DFT results

Q: What does DFT-PBEsol give for Zn₃Cd₃STe₅ [Cm]?
A: The average volume per atom is 29 Å3/atom.

Q: What does MACE-MPA-0+D3(BJ) (machine-learned potential) give for Ti₃GeO₈ [Cmmm]?
A: The average volume per atom is 10 Å3/atom.

Task: estimate the DFT-PBE result for MnVZr [Imma] (+1.5% uniaxial strain along [010]).
Answer: average volume per atom 15 Å3/atom

Q: What does SevenNet-l3i5 (machine-learned potential) give for Sr2HfRuO6 [P4/mmm] (+1.5% biaxial strain in the (110) plane)?
A: The average volume per atom is 14 Å3/atom.

Task: estimate the DFT (LDA) result for Y₄AsO₄Cl [P2/m] (+1% uniaxial strain along [010]).
Answer: average volume per atom 16 Å3/atom

Task: estimate the DFT (LDA) result for cubic VO (remark: not the ground state; doubtful).
Answer: average volume per atom 8 Å3/atom
When VO (Fm-3m) is measured, the volume is 8.57 Å³/atom (diffraction).

Q: What does DFT-PBEsol give for Zr₂CN [P4/mmm]?
A: The average volume per atom is 12 Å3/atom.

Task: estimate the PET-OMAD-S (machine-learned potential) result for Ti₂Ge [Fd3̄m].
Answer: average volume per atom 17 Å3/atom

Task: estimate the DFT (r2SCAN) result for SbNbC2 [P63mc].
Answer: average volume per atom 20 Å3/atom

Q: What does TPSS give for SnCuAl₂ [C2/m] (at 0.5 GPa)?
A: The average volume per atom is 18 Å3/atom.

Task: estimate the PET-OMat-S (machine-learned potential) result for Fe2CoNi [P4/mmm] (+0.5% biaxial strain in the (001) plane).
Answer: average volume per atom 10 Å3/atom

Task: estimate the PBE+U result for Rb2Ni3SnF12 [R-3m].
Answer: average volume per atom 16 Å3/atom

Q: What does DFT-PBE give for NbHfSiGe [Pmm2]?
A: The average volume per atom is 18 Å3/atom.

Task: estimate the MACE-MPA-0 (machine-learned potential) result for Pb₃S₂Se [Immm].
Answer: average volume per atom 28 Å3/atom

Task: estimate the PET-OMat-S (machine-learned potential) result for In₃Au [P6₃/mmc].
Answer: average volume per atom 26 Å3/atom

Task: estimate the DFT-PBE result for TaScPb₂O₆ [P4/mmm].
Answer: average volume per atom 14 Å3/atom

Task: estimate the DFT-PBEsol result for CdZn3O4 [Cm] (+3.6% biaxial strain in the (001) plane).
Answer: average volume per atom 13 Å3/atom

Task: estimate the PET-MAD-S 1.6 (machine-learned potential) result for AlB₂N₃ [P6₃mc].
Answer: average volume per atom 7 Å3/atom

Q: What does Stillinger-Weber (force field) give for HgCdS₂ [P3m1] (+1.5% biaxial strain in the (0001) plane)?
A: The average volume per atom is 25 Å3/atom.

Q: What does DFT (r2SCAN) give for AuNi4In3 [P-6m2] (remark: doubtful)?
A: The average volume per atom is 17 Å3/atom.

Q: What does PET-OMat-S (machine-learned potential) give for Ru₉Mo [P6̄m2] (-0.5% biaxial strain in the (0001) plane)?
A: The average volume per atom is 14 Å3/atom.

Q: What does CHGNet 0.3.0 (machine-learned potential) give for face-centered cubic Tl?
A: The average volume per atom is 32 Å3/atom.
As measured, Tl (P63/mmc) has a volume of 28.04 Å³/atom (5 K, diffraction).

Task: estimate the PET-OMat-S (machine-learned potential) result for Nb₃TiO₈ [Immm] (at 8 GPa).
Answer: average volume per atom 12 Å3/atom

Q: What does r²SCAN+D3(BJ) give for Sn5MgO6 [P4mm] (+1.5% biaxial strain in the (001) plane)?
A: The average volume per atom is 18 Å3/atom.